First-principles data

CsLiZn2P2 (P-3m1) by PET-OMat-S (machine-learned potential) => lowest ω_opt(Γ) (< 0 if imaginary) 49.55 cm-1
Ge1 I1 K1 O6 (P312), uniaxially strained by +2.4% along [1-100], zero transverse strain by r²SCAN+D3(BJ) => ε(0) 7.0
Mo1 O4 Zn1 (P2/c) by PET-OMat-S (machine-learned potential) => atomic volume 11.3 Å³/atom [expt.: Mo1 O4 Zn1 (P-1): volume = 14.27 Å³/atom (diffraction)]
As1 Lu2 O2 (I4/mmm) by DFT (LDA) => DOS near EF (about ±0.2 eV) 0.143 states/eV per atom